At the GGA-PBEsol level, BaTiSe3 (P3m1) shows an average volume per atom of 26.2 Å^3/atom.
At the r²SCAN level, monoclinic NbTlOF4 (C2) shows a ΔEf of -2.93 eV atom⁻¹.
According to HSE, a (001)-oriented orthorhombic La3GeS2 surface (Immm) (thickness t = 12.5 Å) (remark: doubtful: it includes the strain energy of another functional's geometry) has a γ_surf of 0.81 J m⁻².
At the HISS level, hexagonal Rh6B2Sn3Bi2 (P-62m) shows a near-Fermi-level density of states (DOS, window half-width ≈ 0.4 eV) of 0.310 states/eV per atom.
At the r²SCAN level, a Cd_Ca center (site 2 of 3) in tetragonal Mg2Ca6Sr (P4/mmm) (substituted fraction x = 1/24) shows a substitution energy E_sub of -0.32 eV.
According to r²SCAN, In substituting for Mg in CaMg2Ir (Cmcm) (1 in 16) has a near-Fermi-level density of states (DOS, window half-width ≈ 0.4 eV) of 0.426 states/eV per atom.
According to r2SCAN+D3(BJ), a neutral O vacancy (5-fold site) in Sr2ScRuO6 (C2/m) (30-atom cell, from the pure elements) (remark: not the ground state; doubtful: it includes the strain energy of another functional's geometry) has a ΔEf of 4.11 eV.
At the LDA level, a (100)-oriented tetragonal AgPd2Sr2 surface (P4/mbm) (thickness t = 7.4 Å) (remark: doubtful: it includes the strain energy of another functional's geometry) shows a γ_surf of 0.88 J m⁻².
According to HSE, a (11-20)-oriented hexagonal CuLuSi surface (P63/mmc) (thickness t = 4.1 Å) has a theoretical minimum direct energy gap of 0.842 eV.
According to GGA-PBEsol, trigonal ZnCd2MgSe4 (P3m1) has a Debye temperature (elastic) of 204.1 K.
According to SevenNet-0 (machine-learned potential), hexagonal Al2Pt3Ca (P6/mmm) has a Hill shear modulus of 40.49 GPa, a VRH Young's modulus of 110.6 GPa, a C11 of 184.6 GPa, a C12 of 102.7 GPa, a C13 of 112.3 GPa and a C33 of 216.0 GPa.
At the MACE-MPA-0 (machine-learned potential) level, a Ni_Pd center in orthorhombic Al2Cu2PdFeHf2 (Pmm2) (substituted fraction x = 1/4) shows a substitution energy E_sub of 0.43 eV.
At the MACE-MPA-0 (machine-learned potential) level, a (11-20)-oriented trigonal Co2Rh3Ru surface (P3m1) (thickness t = 4.0 Å) shows a γ_surf of 2.44 J m⁻².
At the r2SCAN+D3(BJ)-ATM level, a V_N^0 center (site 5 of 8) in monoclinic Al5InSc2N8 (Pm) (32-atom simulation cell) shows a theoretical max. energy gap near EF of 2.214 eV and a theoretical energy gap between occupied and unoccupied states of 0.000 eV.
At the r²SCAN level, trigonal Ga2Ti4CN (P-3m1) shows a near-Fermi-level density of states (DOS, window half-width ≈ 0.4 eV) of 0.385 states/eV per atom.
At the PET-OMat-S (machine-learned potential) level, Ca2BiS (R-3m) shows an average volume per atom of 28.2 Å^3/atom.
According to optB88-vdW, trigonal Sn2Pd6P (P31m) has a near-Fermi-level density of states (DOS, window half-width ≈ 0.4 eV) of 0.293 states/eV per atom.
According to r2SCAN+SOC, hexagonal Ga3PdCa3Ge2 (P-62m) has an average volume per atom of 20.3 Å^3/atom.
As measured, HfCuKS3 (Cmcm) has an optical gap of 1.7 eV (roughly, at an unstated temperature, by diffuse reflectance, on a powder). According to DD-RSH-CAM, a Cu_Hf^0 center in orthorhombic HfCuKS3 (Cmcm) (36-atom simulation cell) (remark: doubtful) has a theoretical max. energy gap near EF of 1.565 eV and a total spin magnetic moment of the cell of 1 Bohr magnetons.
According to GGA-PBEsol, a (100)-oriented orthorhombic CuNb2Si2 surface (Immm) (thickness t = 12.8 Å) has a γ_surf of 2.60 J m⁻².
According to HSE, a (010)-oriented orthorhombic Nb2C surface (Pnma) (thickness t = 7.7 Å) has an electron work function of 3.14 eV.
According to GGA-PBEsol, a (100)-oriented tetragonal Ga2Pd7Sc surface (I4/mmm) (thickness t = 8.0 Å) has a near-Fermi-level density of states (DOS, window half-width ≈ 0.2 eV) of 0.366 states/eV per atom.
According to GGA-PBEsol, a (101)-oriented tetragonal Ru5Nb2Ti3 surface (P4/mmm) (thickness t = 9.0 Å) has a near-Fermi-level density of states (DOS, window half-width ≈ 0.2 eV) of 0.764 states/eV per atom.
At the rVV10 level, a Vac_Mo^0 center in trigonal MoWV2Te8 (P3m1) (48-atom simulation cell, with respect to the elemental phases) (remark: doubtful: the cell isn't fully relaxed) shows a ΔEf of 2.63 eV.
At the r2SCAN+D3(BJ) level, a sheet of Bi2Sb2S3Te3 (P2/m) (2 layers) shows a CBM depth below vacuum of 4.82 eV.
According to r²SCAN, orthorhombic Y2MgBaO5 (Immm) (remark: doubtful) has a hole eff. mass (directional harmonic avg.) of 1.474 m_e.
According to r²SCAN, a (11-20)-oriented trigonal TiSiC2 surface (P3m1) (thickness t = 6.5 Å) has an ionisation energy of 4.28 eV.
According to AM05, orthorhombic Zn3AuPd5Mg3 (Imm2) (remark: doubtful: it includes the strain energy of another functional's geometry) has a ΔH_mix relative to MgPd2Zn (I4/mmm) and MgAu2Zn (I4/mmm) of 2.140 meV/atom.
According to LDA, a neutral Te vacancy in AuTeH (P-1) (36-atom cell) has a near-Fermi-level density of states (DOS, window half-width ≈ 0.4 eV) of 0.154 states/eV per atom.
According to CHGNet 0.3.0 (machine-learned potential), a (010)-oriented monoclinic CuNa2F4 surface (P21/c) (thickness t = 4.6 Å) has a γ_surf of 0.26 J m⁻².
According to r²SCAN, orthorhombic WMo5Ge6Si6 (Amm2) has a theoretical E_gap of 0.00 eV.
According to GGA-PBEsol, a H_i^0 center in trigonal TiLi2N2 (P-3m1) (45-atom simulation cell) has a total spin magnetic moment of the cell of 0.926 Bohr magnetons and a maximum local spin moment of 0.312 Bohr magnetons.